Calculated properties

Formula, Symmetry, Case, Theory, Computed band gap [eV], measured
ThAg2P2, P-3m1, -, DFT-HSE06, 1.40, -
Hf2IrB2, P4/mbm, -, DFT-r2SCAN, 0.00, -
Li3Fe2V3O8, P-1, -, r²SCAN+U, 1.09, -
CaMg2F6, P-31m, -, DFT-HSE06, 9.53, -
BaPbBr4, P2/c, -, DFT-HSE06, 4.28, -
LaAsS, Pnma, start: r²SCAN, GW (G₀W₀@r²SCAN), 0.86, -
K4CdO2F2, I4/mmm, -, r²SCANh, 3.14, -
rock-salt NaCl, Fm-3m, -, DFT-HSE06, 6.65, band gap = 9.0 eV
AgBiO2, C2/c, -, DFT-HSE06, 2.55, -
FeCrVO7, R3, -, PBE+U, 1.90, -
ReTcTe4, P-1, -, DFT-HSE06, 0.69, -
Na4LiCoS4, I222, -, DFT-r2SCAN, 0.54, -
Na2Ba2ZrO5, P4/mmm, -, DFT-HSE06, 4.18, -
RbNbF6, Fm-3m, -, DFT-HSE06, 7.78, -
MgAgAu, P-3m1, -, DFT-r2SCAN, 0.00, -
Lu3AlO, Pm-3m, -, DFT-PBE, 0.00, -